Simulation summary

Q: What does HSE06 give for a random alloy of Ga0.5Al1.5O3 (R-3c)?
A: The calculated Eg is 6.81 eV.
As measured, Ga0.5Al1.5O3 (alloy, R-3c) has a band gap of 7.88 eV (film, XPS energy-loss onset).

Q: What does r2SCAN with HSE06 band edges give for hydrogen in an interstitial position (H_i) in Cu3P4S3Br3 (#62) (optimal growth conditions for forming the defect)?
A: The defect formation energy at the valence band maximum (q = +1) is 0.69 eV, the defect formation energy at the valence band maximum (q = 0) is 1.45 eV and the defect formation energy at the valence band maximum (q = -1) is 3.07 eV.

Q: What does r²SCAN give for As at infinite dilution in hexagonal yttrium disilicide (remark: it replaces Si)?
A: The ΔH_soln (at solute saturation) is 1.71 eV, the volume change of the host lattice is 9.5 Å³ per solute atom and the strongest solute–vacancy binding energy among neighboring sites is 0.46 eV.

Q: What does HSE06 on a learned potential's paths give for O migration by the vacancy mechanism in ilmenite NiTiO3 (R-3) (charge: -2, path: the easiest)?
A: The Em is 0.89 eV.